Simulation summary

r2SCAN+D4 gives HfS2 in R-3m a net magnetic moment of 0.00 μB per atom. HSE06 hybrid DFT predicts that orthorhombic CaGaAlO₄ (calcium gallium aluminum oxide) in Imma has a theoretical band gap of 4.98 eV. r2SCAN meta-GGA predicts that Au2Zn in I4/mmm has a density of 15.64 g/cm³, an energy above competing phases of 4 meV/atom, a cohesive energy of 2.94 eV/atom and a states at Fermi level of 0.25 per eV per atom. r2SCAN meta-GGA predicts that monoclinic Th₄MoReC₄ (thorium molybdenum rhenium carbide) in Cm has a net magnetic moment of 0.00 μB per atom. rev-vdW-DF2 predicts that orthorhombic K₄H₃(OH) in Amm2 has a density of 1.65 g/cm³. r2SCAN meta-GGA predicts that TaP in I41md has a volume of 15.7 Å³ per atom. a learned potential, on a structure that the potential relaxed and DFT didn't gives NaYF4 in P4/mmm a volume by a learned potential, on a structure that it relaxed and DFT didn't of 12.91 Å³ per atom, a formation energy by a learned potential, on a structure that it relaxed and DFT didn't of -4.005 eV per atom and an energy above rivals by a learned potential, on a structure that it relaxed and DFT didn't of 15 meV per atom. In the lab, NaYF4 (alloy, P-6) shows a formation enthalpy of -2311 kJ/mol (298 K, oxide melt solution calorimetry). r2SCAN meta-GGA predicts that hexagonal intermetallic Pt₃HgGa₂ in P6/mmm has a net magnetic moment of 0.00 μB per atom.